BaCaSb4O12 (P-31m), +1.6% biaxial strain in the (0001) plane; DFT-PBE; theoretical electronic band gap: 2.65 eV
lead scandium bismuth oxide Pb2ScBiO6 (P4/mmm, tetragonal); DFT-r2SCAN; theoretical electronic band gap: 0.17 eV
sodium silver sulfide Na3AgS2 (Ibam, orthorhombic), (001) in-plane biaxial strain of +0.5%; HSE06@PBE; theoretical electronic band gap: 3.28 eV
potassium magnesium antimonide KMgSb (P4/nmm, tetragonal); HSE06@PBE; theoretical electronic band gap: 1.95 eV
La2NiSiO6 (P4/mmm, tetragonal), external pressure of 9 GPa; DFT-PBEsol (remark: not the ground state); theoretical electronic band gap: 0.00 eV
Sn3SSe5 (P3m1), -4.5% uniaxial strain along [0001]; PBE+D3(BJ); theoretical electronic band gap: 0.20 eV; vs expt.: unstrained Sn3SSe5 (alloy, P-3m1): optical gap = 1.41 eV (300 K, piezoreflectance)
fluorite-type SrCl2 (Fm-3m); DFT-HSE06; theoretical electronic band gap: 6.39 eV; vs expt.: band gap = 7.5 eV
hafnium cobalt palladium germanide Hf3CoPd2Ge3 (Amm2, orthorhombic), applied [010]–[100] shear of +0.75%; DFT-PBE; theoretical electronic band gap: 0.00 eV
ordered Rb0.5Na0.5HO (Pm, monoclinic), (001) in-plane biaxial strain of +3%; GW (G₀W₀@PBE); theoretical electronic band gap: 5.20 eV
ordered MoSSe0.25Te0.75 (Pm, monoclinic); PBE+D3(BJ); theoretical electronic band gap: 0.65 eV
hafnium tungsten molybdenum nitride HfWMo2N4 (C2/m, monoclinic), +3% biaxial strain in (001), no Poisson relaxation; AM05; theoretical electronic band gap: 0.00 eV
TiSTe (P3m1); rev-vdW-DF2; theoretical electronic band gap: 0.00 eV
AgCl (F-43m), +3% uniaxial strain along [110], other dimensions held; GLLB-SC; theoretical electronic band gap: 3.19 eV; vs expt.: unstrained AgCl (Fm-3m): band gap = 3.2 eV (indirect)
cadmium mercury zinc sulfide CdHg3Zn2S6 (P3m1, trigonal); DFT-PBEsol (remark: doubtful: the gap is so narrow that the bands may be crossed or inverted); theoretical electronic band gap: 0.10 eV
lithium thallium gallium selenide Li4Tl3GaSe8 (R3m, rhombohedral); PW91; theoretical electronic band gap: 0.00 eV
aluminum antimonate (P3121, trigonal), with the lattice vectors of AlAsO4; DFT-PBE; theoretical electronic band gap: 2.64 eV